At the r2SCAN with HSE06 band edges level, an I dopant on a C site ($\mathrm{I_{C}}$) in 3C-carborundum (F$\bar{4}$3m, No. 216) (remark: a further charge may be stable) shows a maximum stable charge state of 3 e and a q$_{min}$ (lowest stable charge state) of 0.00 e.
At the rev-vdW-DF2//r2SCAN+rVV10 level, MoO2Cl2 adsorbed on bare cubic TaN(100), distorted (in-plane cell area 1.54 nm²) (remark: not checked against measurements; its electronic state is in doubt; the ideal slab's distortion is peculiar to this cell) shows a molecular adsorption energy (negative if bound) of -5.81 eV.
According to harmonic transition-state theory on optB88-vdW//rev-vdW-DF2, the conversion of adsorbed CH$_{3}$CH and adsorbed oxygen into adsorbed CH$_{2}$CH and adsorbed OH on Co(0001) (remark: the same calculation in rev-vdW-DF2 missed its lab check on barriers) has a log10 k$_{fwd}$ (s⁻¹ per site, unit coverages) at 200 °C of 0.4, a log10 k$_{fwd}$ (s⁻¹ per site, unit coverages) at 300 °C of 2.5, a log10 k$_{fwd}$ (s⁻¹ per site, unit coverages) at 400 °C of 4.0 and a 300 °C reverse rate constant per site at unit coverages, log10(k/s⁻¹) of 4.4.
According to r2SCAN meta-GGA, NaSi6 (Cmcm) (axes a < b < c) has a lattice parameter a of 4.067 angstrom, a b lattice parameter of 10.612 angstrom and a unit cell dimension c of 12.356 angstrom. As measured, it has a = 4.081, b = 10.579, c = 12.275 Å (on the paper's own axes).
According to LAK on r2SCAN geometries, an In atom (bonded to 4 O; to 5 O without the defect; 2.49 Å from the defect) at an O vacancy (charge +2; the missing O was bonded to 2 In and 1 Ga; nearest metals In at 1.9 Å, In at 2.5 Å, Ga at 2.7 Å, Ga at 3.4 Å and In at 3.8 Å) in reduced-density amorphous InGaZnO$_{4}$ (ρ = 4.75 g cm⁻³) (remark: such values missed their lab check, which had only other elements; a learned potential made the glass) has a quadrupole coupling constant C_Q of ¹¹⁵In of -198 MHz.
According to r2SCAN + Boltzmann transport with a constant mean free path, B31 nickel monosilicide (at the r2SCAN equilibrium geometry, lattice constants ordered b < a < c) (remark: not checked against measurements) has a transverse orbital magnetoresistance ratio averaged over three axes for field times mean free path of 100 T nm of 1.1 %, a transverse orbital magnetoresistance ratio averaged over three axes for field times mean free path of 1000 T nm of 26 %, an orbital contribution to the longitudinal magnetoresistance at Bλ = 100 T nm, averaged over x, y and z of 0.35 % and an orbital contribution to the longitudinal magnetoresistance at Bλ = 1000 T nm, averaged over x, y and z of 8.4 %.
According to HSE06 hybrid DFT, an Al–Al defect pair ($\mathrm{Al_{Si}}$–$\mathrm{Al_{Si}}$) in diamond cubic elemental silicon (charge -1, spin 1/2, about D3d symmetry, nucleus: Si with 4 Si at 2.35 to 2.36 Å, 7.59 Å from the atom with the most spin, mean of 6 alike) (remark: the isotropic part lacks core polarization) has a Fermi-contact hyperfine coupling a for silicon-29 of -2.55 MHz and an anisotropic ²⁹Si hyperfine constant b (A∥ = a + 2b) of -0.80 MHz.
According to DFT (PBEsol), grain-boundary diffusion of O along the (11$\bar{2}$2)[1$\bar{1}$00] symmetric tilt boundary of hcp Ru (remark: the same calculation in r2SCAN missed its lab check) has an oxygen interstitial migration energy in the [1$\bar{1}$00] direction of 1.17 eV and an oxygen interstitial migration energy in the [11$\bar{2}$$\bar{3}$] direction of 0.80 eV.
According to PBEsol + Boltzmann transport with a constant mean free path, geversite (platinum diantimonide) (r2SCAN-relaxed structure) (remark: the same calculation in r2SCAN missed its lab check; it has a gap, or nearly one, in some functional, so may be no metal; the mean Hall coefficient's sign depends on the scattering that is assumed) has a low-field ordinary Hall constant at 295 K (positive if hole-like) of 85.6 ×10⁻¹⁰ m³/C.
At the ωB97M-V//ωB97X-D3(BJ) level, the gas-phase dissociative electron attachment e⁻ + NMe2 → NMe + CH3⁻ (parent molecule: dimethylaminyl radical) (remark: not checked against measurements) shows a thermodynamic energy threshold E$_{thr}$ at 0 K of 3.03 eV.
At the rev-vdW-DF2 level, Al/Ni-terminated NiAl(110) with one Al atom 4.2 Å below the surface replaced by B (remark: this method missed its lab check on pure metals) shows an E$_{subst}$ for B replacing Al, with μ(B) = E(BH$_{3}$, gas) − (3/2)E(H$_{2}$, gas) and μ(Al) = E(solid Al) per atom of 1.03 eV.
At the r2SCAN+rVV10 level, the reaction Si-O + NH3 → Si-NH2 + H-O of one molecule with one Si-O bond in Si$_{30}$C$_{10}$O$_{55}$H$_{30}$ supercell representing OSG (SiCOH) with 1 terminal methyl per 3 Si (at one 1.63 Å bond picked for a low product, with the attacked Si bonded to 3 O and 1 C, and the leaving O to 2 Si at an angle of 151° to the bond, with the molecule beside it, before it reacts) (remark: the glass is a bond-switching model) shows a Si–O distance for the scissile bond (attacked to departing atom) of 1.64 angstrom, a separation between the Si under attack and the incoming molecule's N of 3.79 angstrom, a distance between the N of the molecule and the transferred H of 1.02 angstrom and an interatomic distance between the departing O and the migrating H of 2.16 angstrom.
At the r2SCAN+rVV10 level, a 5-layer stack of WS2 in AbA BcB CbC AcA CbC stacking (sites lettered from the bottom, anions in capitals) (remark: not checked against measurements) shows a change in average atomic-site electrostatic potential from layer 1 to layer 2 (numbered from the bottom up) of -46.8 mV, a net electron transfer from layer 1 to the overlying layer 2 of 1.65 ×10¹² cm⁻², a change in average atomic-site electrostatic potential from layer 2 to layer 3 (numbered from the bottom up) of 0.3 mV, a net electron transfer from layer 2 to the overlying layer 3 of 0.00 ×10¹² cm⁻², a change in average atomic-site electrostatic potential from layer 3 to layer 4 (numbered from the bottom up) of 54.8 mV and a net electron transfer from layer 3 to the overlying layer 4 of -1.72 ×10¹² cm⁻².
At the r2SCAN meta-GGA level, NbRh (Pmma) (remark: the lattice has imaginary phonons at 295 K in one or more functionals) shows a lattice parameter a of 13.6829 angstrom, a b lattice parameter of 2.8442 angstrom and a unit cell dimension c of 4.8262 angstrom.
At the ωB97M-V/SMD//B3LYP-D4 level, the aqueous cleavage of the Zn-O bond of Zn(OH)(H2O)2-OZn(OH)(H2O)2 (a cluster model of an oxide of In, Ga, Zn or Sn, such as IGZO or ITO) by acetic acid (3 additional explicit water molecules, 1 M etchant, pathway in which the metal first binds the incoming group) (remark: this method missed its lab check; includes the metal's uptake of water; the metal may hold too few waters; forms with a further bridge, which can be much lower, were left out) shows a Gibbs free energy of the reactant complex relative to the separated reactants at 25 °C of -26.2 kJ/mol, a ΔG of TS1 for Zn-O bond formation at 25 °C with respect to the separate reactants of -22.9 kJ/mol, an intermediate free energy referenced to the free reactants (bond not yet broken, entering group other than water bonded to the metal, 25 °C) of -40.9 kJ/mol, a G$_{rel}$(TS2) at 25 °C (Zn–O bond rupture, isolated reactants = 0) of -10.8 kJ/mol and a ΔG(separated reactants → product complex) at 25 °C of -30.3 kJ/mol.
At the HSE06-D3(BJ)//r2SCAN+rVV10 level, the reaction N-H* + ZrCp(NMe2)3 → N-Zr(C5H5)(NMe2)2* + HNMe2 (first ligand exchange) on β-Si$_{3}$N$_{4}$(0001) surface with 6.0 NH$_{2}$/nm² and 6.0 NH/nm² (in-plane supercell area 1.50 nm²) (remark: r2SCAN+rVV10 missed its lab check on barriers) shows an activation energy with respect to the adsorbed reactant of 1.10 eV, a ΔE‡ measured from the infinitely separated reactants of 0.14 eV and a backward barrier from the adsorbed products of 0.31 eV.